Calculations on ZnInGaS4 (space group I-4) with PBEsol yield a cell volume per atom of 21.8 Å³/atom.

With HSE06, we obtain for K2CdSnS4 (space group C2, No. 5) (+1.6% axial strain along [010] at fixed cross-section) a calculated Eg of 2.96 eV. When unstrained K2CdSnS4 (monoclinic) is measured, the band gap is 2.2 eV.

Calculations on CuAl2PS2 (space group I-4m2) with PBEsol (remark: without LO-TO splitting) yield a highest Γ-point phonon frequency of 460 cm^-1.

Calculations on SrZn2In (space group F-43m, No. 216) with HSE06 (remark: without LO-TO splitting) yield a highest Γ-point phonon frequency of 160 cm^-1.

Calculations on ordered ZnGe0.5Si0.5N2 (space group I-4, No. 82) with evGW0@r²SCAN yield a calculated smallest valence-to-conduction band gap at the same k-point of 4.416 eV.

With PBEsol, we obtain for GaAl2PBi2 (space group P3m1, No. 156) a lowest optical-branch frequency at the BZ center (negative for an imaginary mode) of 29.56 cm^-1.

With mBEEF, we obtain for wurtz-stannite Cu2CdSiSe4 (ε_[100] = -1%, uniaxial) a calculated Eg of 0.95 eV.

With PBEsol, we obtain for Hf2GaN (space group P6_3/mmc, No. 194) a cell volume per atom of 15.1 Å³/atom.

With CAM-B3LYP, we obtain for ordered Sc0.8Ga0.2N (space group R-3m, No. 166) a cell volume per atom of 10.9 Å³/atom.

With r2SCAN, we obtain for Al2Sn2Se3S (space group Fmm2) (-4.5% uniaxial strain along [010], other dimensions held) (remark: without LO-TO splitting) a highest Γ-point phonon frequency of 454 cm^-1.

Calculations on SrAg5 (space group P6/mmm) (+1.5% biaxial strain in the (11-20) plane) with optB88-vdW yield a cell volume per atom of 22.2 Å³/atom. As measured, unstrained SrAg5 (P6/mmm) has a volume of 21.29 Å³/atom (diffraction).

With r2SCAN, we obtain for MgAs2 (space group P2_1/m, No. 11) a formation enthalpy of -0.23 eV atom⁻¹.

Calculations on CdCo3Al2 (space group P4/mmm, No. 123) with HSE06 yield a calculated Eg of 0.00 eV.

Calculations on AlBr2I (space group P-1, No. 2) (P = 6 GPa) with rVV10 yield a cell volume per atom of 26.8 Å³/atom.

Calculations on ordered Sc0.5In0.5N (space group P4/nmm, No. 129) (biaxially strained by -0.75% in the (001) plane) with SCAN yield a calculated smallest valence-to-conduction band gap at the same k-point of 0.997 eV.

Calculations on ordered Ba0.5Sr0.5F (space group C2/m, No. 12) with r²SCAN+SOC yield an electronic density of states near the Fermi level (within about 0.4 eV) of 0.326 states/eV per atom.

Calculations on D022 VNi3 (space group I4/mmm) (-0.8% uniaxial strain along [001]) with MEAM (force field) yield a cell volume per atom of 12.0 Å³/atom. In the lab, unstrained VNi3 (I4/mmm) shows a volume of 11.31 Å³/atom (diffraction).

With SCAN, we obtain for CsRbNaAlH6 (space group F-43m, No. 216) (biaxially strained by +0.5% in the (001) plane) a calculated smallest valence-to-conduction band gap at the same k-point of 3.151 eV.

Calculations on Ti2PtSi2 (space group Immm, No. 71) with HSEsol yield a calculated Eg of 0.00 eV.

With PET-OMAD-S (machine-learned potential), we obtain for CaS3 (space group Aea2) (-2.25% biaxial strain in the (001) plane) a cell volume per atom of 20.8 Å³/atom.

Calculations on Y6P3TeS2 (space group C2/m, No. 12) (applied [100]–[010] shear of +1.12%) with r2SCAN yield a mean nearest-neighbour (NN) spacing of 2.774 Å, a shortest P nearest-neighbour distance of 2.705 Å and a longest center-to-vertex distance in the P coordination polyhedron of 2.838 Å.

With HSE06, we obtain for BaHfBi2 (space group R-3m, No. 166) (biaxially strained by +1% in the (0001) plane) a calculated Eg of 0.00 eV.

Calculations on nickel(II) telluride (NiTe) (space group R-3m, No. 166) with r²SCAN+D3(BJ) (remark: without LO-TO splitting) yield a highest Γ-point phonon frequency of 248 cm^-1.

With HSE06, we obtain for AuCd2InSe4 (space group Cm, No. 8) (remark: doubtful) a direction-averaged hole mass mh (harmonic mean) of 0.201 m_e.

With r2SCAN, we obtain for W3Rh2Pt (space group P3m1) a cell volume per atom of 15.1 Å³/atom.

Calculations on Na2GeBr2Cl2 (space group Cmmm, No. 65) with PBEsol yield a formation enthalpy of -1.35 eV atom⁻¹.

Calculations on Zr2MoIn (space group P4/mmm, No. 123) with PBEsol yield a room-temperature resistivity of 34.1 μΩ cm.

With HSEsol, we obtain for AgMnSe2 (space group I-42d, No. 122) (remark: not the ground state; doubtful: it relaxed to a cell whose proportions differ from the given one's by over 8%) a net magnetic moment μ of 0.00 μ_B/atom.

Calculations on Fr2Na3Cl5 (space group C2/m, No. 12) with HSE06 yield a formation enthalpy of -1.94 eV atom⁻¹.

Calculations on ordered WS1.25Se0.75 (space group P3m1, No. 156) (P = 1.5 GPa) with GFN1-xTB (tight binding) (remark: without LO-TO splitting) yield a highest Γ-point phonon frequency of 449 cm^-1.

With r²SCAN+rVV10, we obtain for SnZr2S2Se4 (space group C2, No. 5) (remark: doubtful: the gap is so narrow that the bands may be inverted) a direction-averaged hole mass mh (harmonic mean) of 0.631 m_e.

Calculations on dinickel phosphide (Ni2P) (space group Fm-3m, No. 225) with PBEsol yield a cell volume per atom of 11.6 Å³/atom. In the lab, Ni2P (P-62m) shows a volume of 11.17 Å³/atom (diffraction).